First-principles data

We ran DFT-PBEsol on FeCuZn<sub>6</sub> in P4/mmm, tetragonal (remark: not the ground state) and found that its volume is 12.8 Å3/atom.

When Sc<sub>2</sub>Si in P-3m1, trigonal is calculated with rVV10, the volume is 24.4 Å3/atom.

When Nb<sub>3</sub>MoRu<sub>2</sub> in Cmmm, orthorhombic (biaxially strained by -0.75% in the (001) plane) is calculated with PET-MAD-S 1.6 (machine-learned potential), the volume is 16.0 Å3/atom.

We ran PET-MAD-S 1.6 (machine-learned potential) on HfTiMoCu in Imm2 and found that its volume is 16.1 Å3/atom.

When In4As2NP in Cm (+3% uniaxial strain along [001]) is calculated with BEEF-vdW, the volume is 25.8 Å3/atom.

When Mo<sub>4</sub>GaGeC<sub>2</sub> in P-6m2, hexagonal is calculated with DFT (r2SCAN), the volume is 13.3 Å3/atom.

We ran PET-MAD-S 1.6 (machine-learned potential) on Pt<sub>2</sub>SeS in Fmmm, orthorhombic and found that its volume is 20.2 Å3/atom.

When SrCaAg<sub>2</sub> in Fm-3m, cubic is calculated with optPBE-vdW, the volume is 28.1 Å3/atom.

When TaMo<sub>2</sub>Si<sub>6</sub> in C222, orthorhombic is calculated with MACE-MPA-0 (machine-learned potential), the volume is 13.8 Å3/atom.

We ran BEEF-vdW on BaMgCu<sub>2</sub>P<sub>2</sub> in P-3m1, trigonal and found that its volume is 19.2 Å3/atom.

We ran DFT-PBEsol on CdS in P6<sub>3</sub>mc, hexagonal and found that its volume is 24.7 Å3/atom. In experiments on CdS (F-43m), the volume is 24.81 Å³/atom (diffraction).

We ran DFT (LDA) on Tl<sub>2</sub>SrPbBr<sub>6</sub> in R3, rhombohedral and found that its volume is 35.5 Å3/atom.